Simulation summary

We ran DFT-r2SCAN on orthorhombic TiHf₂Zr₃Ge₂P [Amm2, no. 38] (Amm2 order with 67% unlike pairs) and found that its density of states within about 0.4 eV of the Fermi level is 0.395 states/eV per atom. We ran MS2 on SnS3 [P4/nmm] and found that its volume is 21.9 Å³/atom. When CdMnTe2 [R3m] is calculated with PBE0 (remark: not the ground state), the largest spin moment on one atom is 4.528 μB. When monoclinic VNbHf₂O₈F₂ [Cm, no. 8] is calculated with DFT-PBEsol, the volume is 16.7 Å³/atom. When rhombohedral Pb₂ZnCa₄ [R3̄m, no. 166] (on the lattice of Ca4HgPb2) is calculated with N12, the elastic constant C44 is 17.68 GPa, the Poisson's ratio (Hill average) is 0.218, the longitudinal speed of sound in a polycrystal is 3.318 km/s, the transverse speed of sound in a polycrystal is 1.992 km/s and the elastic Debye temperature is 207.2 K. When Ag [Fm-3m] (-0.75% biaxial strain in the (110) plane) is calculated with DFT-r2SCAN, the density of states within about 0.2 eV of the Fermi level is 0.256 states/eV per atom, the mean Fermi velocity is 14.77 10⁵ m/s, the energy relative to the unstrained cell is 0.859 meV/atom and the mean in-plane stress, positive in tension is -1.197 GPa. When a sheet of Mo2S2SeTe (+1.6% biaxial strain in its plane) is calculated with DFT-HSE06, the share of 589 nm light that the free film absorbs is 4.460 % and the share of 193 nm light that the free film absorbs is 14.53 %. When tetragonal In₅Ag [I4/mcm, no. 140] is calculated with SevenNet-l3i5 (machine-learned potential) (remark: without LO-TO splitting), the top optical phonon is 104 cm-1. When rhombohedral Ag₃Na₃As₂ [R3̄m, no. 166] is calculated with DFT-PBEsol, the volume is 22.6 Å³/atom. When monoclinic GaZn₂Au₈ [C2/m, no. 12] is calculated with DFT-PBEsol, the lattice constant a is 14.25 Å, the lattice constant b is 4.079 Å, the lattice constant c is 6.510 Å, the density is 16.40 g/cm³, the mean distance to the nearest neighbour is 2.688 Å and the β of the conventional cell is 108.1 °. We ran MACE-MPA-0 (machine-learned potential) on Ca4Zr4O11 [Amm2] and found that its shear modulus (Hill average) is 43.48 GPa, its Young's modulus (Hill average) is 115.7 GPa, its Poisson's ratio (Hill average) is 0.331, its longitudinal speed of sound in a polycrystal is 6.353 km/s, its transverse speed of sound in a polycrystal is 3.196 km/s and its elastic Debye temperature is 438.6 K. When Fe2Pd3Ni3 [Pmmm] (-2% biaxial strain in the (001) plane) is calculated with DFT (LDA), the density of states within about 0.2 eV of the Fermi level is 0.875 states/eV per atom, the spin polarisation near the Fermi level is -62.34 %, the largest spin moment on one atom is 2.984 μB, the magnetocrystalline anisotropy (positive for an easy axis) is 0.047 meV/atom, the magnetocrystalline anisotropy per volume (positive for an easy axis) is 0.636 MJ/m³ and the orbital moment of the most magnetic element is 0.064 μB. We ran r2SCAN-L on cubic AgPdTi₂ [Fm3̄m, no. 225] and found that its energy of formation is -0.12 eV/atom. We ran DFT-r2SCAN on orthorhombic PtNbTa [Fmmm, no. 69] and found that its density of states within about 0.2 eV of the Fermi level is 0.759 states/eV per atom. When epsilon-InSe [P-6m2] (+1.2% uniaxial strain along [11-20]) is calculated with HSE12s, the calculated smallest direct gap is 1.172 eV. Measurements on unstrained InSe (P-6m2) find a band gap of 1.31 eV (4 K, near-band-edge photoluminescence peak). We ran MACE-MPA-0+D3(BJ) (machine-learned potential) on Ga5Al3Te3Se5 [P3m1] (+2.4% shear strain between [11-20] and [1-100]) and found that its energy relative to the unstrained cell is 1.210 meV/atom and its shear stress is 0.606 GPa. When Nd2Co2Al [Immm] (at 5 GPa) is calculated with DFT-PBEsol, the lattice constant a is 4.120 Å, the lattice constant b is 5.347 Å, the lattice constant c is 7.736 Å, the density is 8.445 g/cm³, the mean distance to the nearest neighbour is 2.561 Å and the shortest distance from Co to its first shell of neighbours is 2.461 Å. We ran DFT-PBEsol on tetragonal In₂CS [I4̄2d, no. 122] (remark: doubtful) and found that its mean electronic relative permittivity is 9.382 and its long-wavelength refractive index (mean over directions) is 3.063. We ran PET-OMAD-S (machine-learned potential) on orthorhombic Ru₄Zr₂TaGe₂Si₂ [Immm, no. 71] and found that its shear modulus (Hill average) is 79.10 GPa, its Young's modulus (Hill average) is 208.8 GPa, its Poisson's ratio (Hill average) is 0.320, its longitudinal speed of sound in a polycrystal is 5.609 km/s, its transverse speed of sound in a polycrystal is 2.888 km/s and its elastic Debye temperature is 386.8 K. We ran DFT-r2SCAN on orthorhombic HgCuAgGeSe₄ [Ama2, no. 40] and found that its energy of formation is -0.19 eV/atom. We ran DFT-PBEsol on monoclinic TiSrN₂O₈ [C2/c, no. 15] and found that its energy of formation is -1.31 eV/atom. We ran DFT-PBEsol on monoclinic Sc₈C₂N₂Se₃S [C2/m, no. 12] (-3% biaxial strain in the (001) plane) and found that its density of states within about 0.4 eV of the Fermi level is 0.259 states/eV per atom, its energy relative to the unstrained cell is 25.97 meV/atom and its mean in-plane stress, positive in tension is -9.377 GPa. When orthorhombic Ni₄Pt₃Fe₄Mn [Pmmm, no. 47] is calculated with MACE-MPA-0 (machine-learned potential), the energy of formation is -0.16 eV/atom. We ran vdW-DF2 on tetragonal Sn₂Mn₂Lu [I4/mmm, no. 139] (on the lattice of LuMn2Ge2) and found that its density of states within about 0.2 eV of the Fermi level is 0.605 states/eV per atom, its spin polarisation near the Fermi level is -26.30 % and its largest spin moment on one atom is 2.245 μB.